First-principles data

Q: What does PET-OMat-S (machine-learned potential) give for FeB (Pnma) (on the lattice of VB) (remark: without LO-TO splitting)?
A: The top zone-centre optical mode is 721 cm^-1.

Q: What does PET-MAD-S 1.6 (machine-learned potential) give for BaInGa<sub>3</sub> (I-4m2) (+3% biaxial strain in the (001) plane)?
A: The energy difference ΔE with respect to the unstrained lattice is 10.93 meV/atom and the ⟨σ<sub>∥</sub>⟩ (tension positive) is 2.325 GPa.

Q: What does r²SCAN give for Sc<sub>2</sub>PdCu (P4/mmm)?
A: The formation energy per atom is -0.61 eV/atom.

Q: What does SCAN+rVV10 give for KLiZrF<sub>6</sub> (P312) (remark: doubtful)?
A: The direction-averaged hole mass m<sub>h</sub> (harmonic mean) is 6.642 mₑ.

Task: estimate the r²SCAN result for La<sub>2</sub>HfO<sub>5</sub> (C2/c).
Answer: ρ<sub>calc</sub> 7.313 g/cc, nearest-neighbor distance averaged over all atoms 2.154 Å, b 5.625 Å, unit-cell parameter c 7.889 Å, lattice parameter β (conventional cell) 110.5 ° and average of the 6 shortest interatomic distances from the La site 2.479 Å

Q: What does SCAN give for MgCuGa (I4mm)?
A: The electronic density of states near the Fermi level (within about 0.2 eV) is 0.282 states/eV per atom and the mean carrier speed at the Fermi energy is 10.63 10⁵ m/s.

Task: estimate the r²SCAN result for CaCdZn<sub>2</sub>S<sub>4</sub> (Amm2) (+0.75% uniaxial strain along [100]).
Answer: longest Zn–neighbour distance in the first coordination sphere 2.407 Å and average transverse strain -0.230 %

Task: estimate the Stillinger-Weber (force field) result for Cd<sub>3</sub>Zn<sub>2</sub>SeTe<sub>4</sub> (I-4m2).
Answer: Voigt–Reuss–Hill shear modulus 22.55 GPa, VRH-averaged elastic modulus E 58.91 GPa, elastic stiffness coefficient c<sub>11</sub> 81.42 GPa, elastic stiffness coefficient c<sub>12</sub> 30.42 GPa, elastic stiffness coefficient c<sub>13</sub> 39.56 GPa and elastic stiffness coefficient c<sub>33</sub> 74.10 GPa

Q: What does PBEsol+DMFT give for Pb<sub>2</sub>Fe<sub>2</sub>OS<sub>2</sub>F<sub>2</sub> (I4/mmm) (-3% biaxial strain in the (001) plane)?
A: The maximum PM-phase persistent d-shell moment is 3.742 μB and the max. d-shell μ<sub>inst</sub> is 3.782 μB.

Q: What does GGA-PBEsol give for Hf<sub>2</sub>Mn<sub>3</sub>Fe (R-3m) (remark: without LO-TO splitting)?
A: The top zone-centre optical mode is 341 cm^-1.

Q: What does HSE06 give for Li<sub>2</sub>GaBS<sub>4</sub> (I-4)?
A: The calculated bandgap is 4.04 eV.

Q: What does MACE-MPA-0 (machine-learned potential) give for CsCl-type AuMg?
A: The volume is 18.0 Å³/atom.
As measured, it has a volume of 17.48 Å³/atom (diffraction).

Task: estimate the BEEF-vdW result for Sr<sub>2</sub>BiCl (R-3m).
Answer: formation energy per atom -1.51 eV/atom

Q: What does GGA-PBEsol give for BaZrN2 (I-42d)?
A: The ε<sub>∞</sub> (isotropic average) is 6.993, the orientationally averaged refractive index in the long-wavelength limit is 2.644 and the signed birefringence (n<sub>ε</sub> − n<sub>ω</sub>) is -0.152.

Q: What does GGA-PBEsol give for ZnInGaSnN4 (Pm)?
A: The formation energy per atom is -0.11 eV/atom.

Q: What does GGA-PBEsol give for Ag (+3% biaxial strain in the (111) plane, other dimensions held)?
A: The electronic density of states near the Fermi level (within about 0.2 eV) is 0.274 states/eV per atom, the mean carrier speed at the Fermi energy is 13.91 10⁵ m/s, the isotropically averaged Drude plasma energy is 8.973 eV, the ħω_p,ab is 8.938 eV, the c-axis Drude plasma frequency is 9.042 eV and the product of resistivity and electron mean free path, averaged over directions is 8.649 10⁻¹⁶ Ω m².
In experiments on unstrained Ag (Fm-3m), the plasma energy is 9.12 eV (Drude model) and the plasma energy is 9 eV.